{"compound": "mitrofanovite Pt3Te4", "space_group": "R-3m", "method": "rev-vdW-DF2", "magnetization M [μB per atom]": 0.00}
{"compound": "Y4RuIn3", "space_group": "Im-3m", "method": "r²SCAN", "E_form [eV atom⁻¹]": -0.50}
{"compound": "Li3Mn3Ti2O10", "space_group": "P-1", "method": "Meep, on r2SCAN+U with the gap of HSE06", "365 nm extinction ratio as a wire-grid polarizer [dB]": 2.5, "optical transmission through the wire-grid polarizer (WGP) at 365 nm [%]": 90}
{"compound": "WAl4", "space_group": "Cm", "method": "r²SCAN", "theoretical band gap [eV]": 0.00}
{"compound": "K2PdBi2", "space_group": "Cmcm", "method": "a photodiode's simulation (drift-diffusion, with HSE06's gap and carriers and r2SCAN+rVV10's spectrum)", "photodiode f_3dB [GHz]": 4.68, "bandwidth-efficiency product [GHz]": 4.68, "photocurrent density at saturation [A/cm²]": 321.7, "QE (λ = 850 nm) [%]": 100}
{"compound": "CaFe4Sb12", "space_group": "Im-3", "method": "r²SCAN", "magnetization M [μB per atom]": 0.00}
{"compound": "HfPS", "space_group": "Immm", "system": "temperature: 300", "method": "Boltzmann equation in the hybrid HSE06", "phonon ⟨Γ/ω⟩ at 300 K (HSE06, BTE) [%]": 0.64, "coherence (tunnelling) conductivity normalised to total κL at 300 K (HSE06 + BTE) [%]": 0.64}
{"compound": "La2Ir3Ge5", "space_group": "Ibam", "method": "r²SCAN", "E_form [eV atom⁻¹]": -0.84}
{"compound": "LiSrSbS3", "space_group": "P21/c", "method": "r²SCAN", "V/N [Å3/atom]": 24.7, "experiment": "volume 24.18 Å³/atom (296 K, diffraction)"}
{"compound": "FeV2O6", "space_group": "C2/m", "system": "gap: HSE06, wavelength: 193, period: 100, width: 30, height: 150", "method": "an index that was given by hand", "remark": "with an index that was given by hand", "193 nm extinction ratio as a wire-grid polarizer [dB]": 30.3, "optical transmission through the wire-grid polarizer (WGP) at 193 nm [%]": 28, "film n at 193 nm": 2.03, "imaginary part of the film's refractive index at 193 nm": 1.44}
{"compound": "Mo3Mn3B4", "space_group": "Amm2", "method": "GGA-PBEsol", "largest phonon-limited transport spin polarisation along any direction [%]": 0.00, "magnitude of the mean spin polarization P of the phonon-limited conductivity [%]": 0.00, "ρph(300 K) along the most conductive axis [μΩ-cm]": 50.36}
{"compound": "β-LaSc3(BO3)4", "space_group": "R32", "method": "r²SCAN", "V/N [Å3/atom]": 11.1, "experiment": "LaSc3(BO3)4 (Cc): volume 11.10 Å³/atom (diffraction)"}